* MgRuIrSn [F-43m], neutral Ru-on-Mg antisite, 32-atom cell: r²SCAN (remark: doubtful: the average over energy may be far from the value at the Fermi level itself, and can even change the other way) density of states within about 0.4 eV of the Fermi level 0.459 states/eV per atom
* TiVRuSn [F-43m], (110) slab, slab thickness = 11.1 Å: vdW-DF-cx work function 4.04 eV
* CaGa4 [I4/mmm], La replacing Ca, substitution level 1/9: PBEsol (remark: doubtful) substitution energy -0.77 eV
* CaPtIn5 [P4/mmm], Ge replacing In (11-fold site), substitution level 1/20: r²SCAN density of states within about 0.4 eV of the Fermi level 0.342 states/eV per atom
* Ti3MoCo2Cu2 [P4mm], neutral Mo vacancy, 32-site supercell: PBEsol density of states within about 0.4 eV of the Fermi level 0.879 states/eV per atom, spin polarisation near the Fermi level -6.32 %, net spin moment of the cell 3.386 μB, largest spin moment on one atom 0.682 μB
* BaAg2SnS2Se2 [C2], P replacing Se, substitution level 1/8: r²SCAN substitution energy 1.68 eV
* YScAuAg [P4mm], (110) slab, slab thickness = 7.3 Å: r²SCAN work function 3.35 eV
* Sn4Si3Ge5 [Cm]: BEEF-vdW density of states within about 0.4 eV of the Fermi level 0.099 states/eV per atom
* ZnWO4 [P21/c], (010) surface, 4.7 Å film: HSE06 electron affinity 3.69 eV
* Zr3InN2 [P63/mmc]: r2SCAN+D3(BJ)-ATM density of states within about 0.4 eV of the Fermi level 0.468 states/eV per atom
* PtNiAl2 [Fm-3m], (110) slab, slab thickness = 8.4 Å: MACE-MPA-0 (machine-learned potential) surface energy 1.11 J/m²
* half-Heusler MgNiSb, Cd replacing Mg, 12.5% Cd doping: HISS density of states within about 0.4 eV of the Fermi level 0.338 states/eV per atom
* TaMo15 [Pm-3m], neutral Mo vacancy (site 3 of 4), 32-site supercell: r²SCAN density of states within about 0.4 eV of the Fermi level 0.576 states/eV per atom
* LiLuTe2 [P-3m1], (11-20) surface, 6.3 Å film: HSE06 ionization energy 5.57 eV
* Hf4TiCN4 [I4/m], neutral native C interstitial, 30-site supercell: r²SCAN density of states within about 0.4 eV of the Fermi level 0.314 states/eV per atom
* quartz (silica) [P3_221], Ge replacing O, substitution level 1/18: r2SCAN+SOC calculated widest gap near the Fermi level 2.379 eV, calculated gap between filled and empty levels 1.404 eV; vs observed: undoped SiO2 (quartz, P3121): band gap 9.0 eV (approximate)
* ordered Sr0.5Ca0.5O2 [C2/m]: PBEsol calculated smallest direct gap 2.287 eV
* Cs2IrCl4I2 [I4/mmm]: r²SCAN density of states within about 0.4 eV of the Fermi level 0.638 states/eV per atom, spin polarisation near the Fermi level -40.95 %, largest spin moment on one atom 0.549 μB
* Ga4Al3Sb7 [R3], Zn replacing Ga (site 2 of 2), substitution level 1/8: HSE06 calculated widest gap near the Fermi level 1.235 eV, calculated gap between filled and empty levels 0.000 eV
* Hf5ZnSb3 [P6_3/mcm], neutral Zn vacancy, 36-site supercell: r²SCAN mean outward shift of the defect site's first shell of neighbours -0.036 Å, largest shift of a host atom 0.061 Å
* shandite Co3Sn2Se2 [R-3m], neutral Se vacancy, 28-atom cell: HSE06 density of states within about 0.4 eV of the Fermi level 0.153 states/eV per atom, spin polarisation near the Fermi level 29.91 %, net spin moment of the cell 16 μB, largest spin moment on one atom 1.962 μB
* α-PbO2-type tin dioxide [Pbcn], Au replacing Sn, 25% Au doping: HSE06 lattice constant a 4.679 Å, lattice constant b 5.666 Å, lattice constant c 5.344 Å, mean distance from the doped site to its 6 nearest neighbours 2.076 Å, change in volume per atom -0.015 %
* NdCo2As2 [I4/mmm]: PBEsol lattice constant a 3.940 Å, lattice constant c 10.25 Å, density 8.598 g/cm³, mean distance to the nearest neighbour 2.463 Å, shortest distance between two atoms 2.303 Å; vs observed: a = 4.006, c = 10.078 Å (295 K, powder X-ray diffraction)
* Cu2Bi2HfO4Se2 [I4/mmm]: PBEsol volume 15.0 Å³ per atom